1. AlCuRu2 (No. 123): PET-OMAD-S (machine-learned potential) (remark: without LO-TO splitting) highest phonon wavenumber at q = 0 (without LO–TO splitting) 347 cm^-1
2. ScSb3Se4Te2 (No. 6): vdW-DF3-opt1 enthalpy of formation -0.51 eV per atom
3. lutetium titanate (No. 12), uniaxial strain ∥ [001]: +1.5%: PET-OMat-S (machine-learned potential) V/N 14.5 Å3/atom
4. Ga2Hg2O5 (No. 160): LDA V/N 12.5 Å3/atom
5. MgRuO4 (P2/c): r²SCAN density of electronic states g(E) within roughly 0.4 eV on either side of the Fermi level 0.609 states/eV per atom
6. Zr2HfSc (No. 123): PET-OMat-S (machine-learned potential) (remark: without LO-TO splitting) highest phonon wavenumber at q = 0 (without LO–TO splitting) 168 cm^-1
7. Y2Cu2Zn (Immm): PBEsol lowest zone-center optical phonon frequency (negative if imaginary) 107.2 cm^-1, electron-phonon coupling strength λ 0.741, mean free path of electrons at 300 K 3.202 nm
8. ordered CsSnCl2.5I0.5 (No. 38): HSE06 lowest zone-center optical phonon frequency (negative if imaginary) -93.16 cm^-1
9. AcCsSeTe (No. 160): r²SCAN lowest zone-center optical phonon frequency (negative if imaginary) 47.73 cm^-1, mean clamped-ion dielectric constant 4.782, n_∞ (orientational average) 2.187, linear birefringence (e-ray index minus o-ray index) -0.203
10. ordered ZrSn0.5Ge0.5O4 (No. 65): DSH calculated min. direct gap 4.480 eV
11. HgCd5S4Se2 (No. 5): BEEF-vdW enthalpy of formation -0.48 eV per atom
12. GaLiNiBa (No. 160): PBEsol K_0 41 GPa
13. In3Ga2Al2P7 (I-4m2): PET-OMAD-S (machine-learned potential) (remark: without LO-TO splitting) highest phonon wavenumber at q = 0 (without LO–TO splitting) 436 cm^-1
14. MgSrBaB2S6 (No. 8), under biaxial strain of +1% in the (100) plane: PBEsol lowest zone-center optical phonon frequency (negative if imaginary) -56.37 cm^-1, mean clamped-ion dielectric constant 5.326, n_∞ (orientational average) 2.308
15. Pt3TiS6Se2 (No. 156): rVV10 density of electronic states g(E) within roughly 0.4 eV on either side of the Fermi level 0.262 states/eV per atom
16. zinc germanium phosphide (No. 115): LDA V/N 19.4 Å3/atom [measured: ZnGeP2 (I-42d): volume = 20.05 Å³/atom (diffraction)]
17. VMn2 (I4/mmm): HSE06 (remark: without LO-TO splitting) highest phonon wavenumber at q = 0 (without LO–TO splitting) 388 cm^-1
18. HfTiIr6 (Fm-3m): PET-MAD-S 1.6 (machine-learned potential) G_H 174.1 GPa, E_VRH 425.5 GPa, maximum zone-centre phonon frequency ω_max of the modelled cell 201.2 cm^-1, ΔE_mix vs. Pm-3m TiIr3 and Pm-3m HfIr3 21.42 meV/atom, ν_H 0.222, longitudinal wave velocity of the polycrystalline aggregate 5.024 km s⁻¹
19. NbZr3Si4 (No. 6): AM05 density of electronic states g(E) within roughly 0.2 eV on either side of the Fermi level 0.415 states/eV per atom
20. 2H-CuYO2: r²SCAN lowest zone-center optical phonon frequency (negative if imaginary) 38.45 cm^-1, mean clamped-ion dielectric constant 4.637, n_∞ (orientational average) 2.153, linear birefringence (e-ray index minus o-ray index) -0.156
21. HgNaRbF6 (No. 149): optPBE-vdW V/N 19.8 Å3/atom
22. ordered In2P0.5As0.5Bi (No. 111): r²SCAN G_H 21.41 GPa, E_VRH 55.69 GPa, c11 66.07 GPa, c12 37.10 GPa, c13 36.37 GPa, c33 67.27 GPa
23. lead metaantimonate (No. 12): r²SCAN conduction-band effective mass 0.49 m_e
24. Ag2KPSe4 (No. 121): r2SCAN+D4 enthalpy of formation -0.46 eV per atom
25. HfTiTe4 (P2/m), at 3 GPa: rVV10 V/N 27.5 Å3/atom
26. ordered CuS0.5Te0.5 (No. 160): vdW-DF-C09 density of electronic states g(E) within roughly 0.2 eV on either side of the Fermi level 0.724 states/eV per atom
27. Au3Sb (No. 139): PET-OMat-S (machine-learned potential) V/N 19.9 Å3/atom
28. NbLi2SbO6 (No. 148): r2SCAN+D3(BJ)-ATM enthalpy of formation -2.34 eV per atom
29. TiMnRhSn (F-43m), on the lattice of TiMnRhGe: optB88-vdW (remark: without LO-TO splitting) highest phonon wavenumber at q = 0 (without LO–TO splitting) 283 cm^-1
30. lithium hexafluorosilicate (No. 162), fixed Li2TiF6 cell: HSE06 calculated min. direct gap 10.52 eV
31. iron monosilicide (No. 221), at a pressure of 12 GPa: GW (G0W0 from PBEsol) calculated band-gap energy 0.00 eV [measured: FeSi (phase not stated) at ambient pressure: band gap = 0.05 eV (100 to 170 K, transport gap from intrinsic conductivity, intrinsic conductivity Arrhenius fit)]
32. PbSrNa2Cl6 (No. 146): MACE-MPA-0 (machine-learned potential) (remark: without LO-TO splitting) highest phonon wavenumber at q = 0 (without LO–TO splitting) 211 cm^-1